According to DFT (PBEsol), chalcopyrite ZnGeAs₂ (at 0.5 GPa) has a cell volume per atom of 22 Å^3/atom. In experiments on ZnGeAs2 (I-42d) at ambient pressure, the volume is 22.40 Å³/atom (diffraction).
According to DFT-LDA, CdGeO3 (R-3c) has a harmonic mean of the directional hole effective masses of 1.903 m_e.